Rh5Ru (P4/mmm) by DFT-HSE06 (remark: doubtful: it includes the strain energy of another functional's geometry) → ΔHf 0.01 eV per atom
trigonal Ta5VCN2 (P3m1) by DFT-r2SCAN (remark: doubtful) → D(E) averaged from about 0.2 eV below to about 0.2 eV above EF 0.414 states/eV per atom
trigonal Ta4W2Ru3 (P-3m1) by MS0 → D(E) averaged from about 0.2 eV below to about 0.2 eV above EF 0.869 states/eV per atom
tetragonal InPO4 (I-4) by DFT-PBEsol → incompressibility 17 GPa; vs lab value: InPO4 (Cmcm): bulk modulus 97 GPa (powder, synchrotron XRD in a diamond anvil cell)
rhombohedral LaPtPdIn (R3m) by PET-OMat-S (machine-learned potential) → elastic constant C44 26.36 GPa, Hill-averaged Poisson ratio 0.340, longitudinal sound speed in the polycrystalline material 3.489 km s⁻¹, S-wave velocity of the polycrystalline material 1.716 km s⁻¹, θD from elastic constants 203.1 K
hexagonal GaN (P63/mmc) by DFT (LDA) (remark: doubtful: it includes the strain energy of another functional's geometry) → E − EWZ 585.9 meV/atom
tetragonal Pd2PtAu (P4/mmm) by DFT-PBEsol → θD from elastic constants 240.6 K
hexagonal Ge3As4 (P63/m) by SCAN → D(E) averaged from about 0.4 eV below to about 0.4 eV above EF 0.217 states/eV per atom
TaNbPdNi (P4mm) by DFT-r2SCAN → intrinsic resistivity at 300 K 19.4 micro-ohm cm
monoclinic ZnCdSn2P2As2 (C2) by DFT-PBEsol → polycrystalline shear modulus in the Voigt-Reuss-Hill approximation 30.77 GPa, VRH-averaged elastic modulus E 79.34 GPa, maximum phonon frequency at Γ (simulation cell) 322.3 cm⁻¹, formation energy referenced to the I212121 phases of CdSnPAs and ZnSnPAs 5.461 meV/atom, Hill-averaged Poisson ratio 0.289, longitudinal sound speed in the polycrystalline material 4.462 km s⁻¹
triclinic ordered SrSe1.5S1.5 (P1) by DFT-r2SCAN → computed band gap 1.12 eV
tetragonal LaSc2Ni (P4/mmm) by DFT-PBEsol → θD from elastic constants 281.3 K
Ti2FeH2 (I4/mmm) by DFT-PBEsol → lowest q = 0 optical phonon frequency ν_opt (minus sign if imaginary) 191.7 cm⁻¹
CaZrPbO5 (P-1), +2.4% uniaxial strain along [100] by r2SCAN+rVV10 → energy difference ΔE with respect to the unstrained lattice 3.532 meV/atom, σ (uniaxial, tension positive) 3.370 GPa
tetragonal SSe2 (P41212) by DFT-HSE06 → computed band gap 1.28 eV
Pt3Al (P-6m2) by DFT-r2SCAN → average volume per atom 15.0 Å³ per atom
wurtzite MgSe, +1.5% (11-20) biaxial strain by DFT-r2SCAN → average volume per atom 26.7 Å³ per atom
monoclinic ScBiS2 (C2/c), -2.4% strain along [010], no Poisson relaxation by DFT-HSE06 → computed band gap 0.00 eV
orthorhombic ordered Zn0.5Cd0.5I2 (P2221) by r2SCAN+D3(BJ)-ATM → relative permittivity εr (electronic contribution, averaged over directions) 3.919, polarization-averaged long-wavelength refractive index 1.980
β-MoB, +3.6% (100) biaxial strain by rev-vdW-DF2 (remark: without LO-TO splitting) → highest optical phonon frequency at Γ 584 cm⁻¹
tetragonal ordered InP0.2As0.8 (I-4m2), +1.2% (001) biaxial strain by DFT-r2SCAN (remark: without LO-TO splitting) → highest optical phonon frequency at Γ 300 cm⁻¹
orthorhombic Cu3TaS2Te2 (Cmm2) by DFT-r2SCAN → computed min. direct gap 1.845 eV
beta-Zn2P2O7 (C2/m) by DFT-PBEsol (remark: doubtful: two programs disagree under PBEsol; without LO-TO splitting) → highest optical phonon frequency at Γ 1091 cm⁻¹
triclinic Ge3Se4O2 (P1), -2.4% (010) biaxial strain by DFT-r2SCAN → lowest q = 0 optical phonon frequency ν_opt (minus sign if imaginary) 43.38 cm⁻¹, relative permittivity εr (electronic contribution, averaged over directions) 6.508, polarization-averaged long-wavelength refractive index 2.551
Ga4NSb3 (Pmm2) by DFT-r2SCAN → average volume per atom 23.5 Å³ per atom
monoclinic YInSi2O7 (C2) by DFT-r2SCAN → hole eff. mass (directional harmonic avg.) 2.506 m_0, maximum phonon frequency at Γ (simulation cell) 1078 cm⁻¹
Ba2Cu2Cd2S5 (C2/m) by r2SCAN+rVV10 → hole eff. mass (directional harmonic avg.) 0.737 m_0
orthorhombic CsNO2 (Amm2) by DFT-PBEsol → polycrystalline shear modulus in the Voigt-Reuss-Hill approximation 6.65 GPa, VRH-averaged elastic modulus E 17.66 GPa, Hill-averaged Poisson ratio 0.328, longitudinal sound speed in the polycrystalline material 2.643 km s⁻¹, S-wave velocity of the polycrystalline material 1.336 km s⁻¹
orthorhombic ordered Sc0.5In0.5N (Pmmn) by DFT-r2SCAN → d_max from N to its first coordination shell 2.338 Å
rhombohedral LaBN2 (R-3m) by DFT-r2SCAN → unit cell dimension a 3.931 Å, c-axis lattice parameter 15.03 Å, D_calc 4.403 g/cm^3, mean nearest-neighbour distance 1.641 Å, shortest bond length from B to its first coordination sphere 1.338 Å, d_max from B to its first coordination shell 1.338 Å
trigonal KTlS (P3m1) by DFT-PBEsol → hole eff. mass (directional harmonic avg.) 1.034 m_0, polycrystalline shear modulus in the Voigt-Reuss-Hill approximation 8.90 GPa, VRH-averaged elastic modulus E 23.08 GPa, elastic constant C11 32.25 GPa, elastic constant C12 11.04 GPa
tetragonal LiAlSiSe4 (I-4) by HSE12 (remark: without LO-TO splitting) → highest optical phonon frequency at Γ 431 cm⁻¹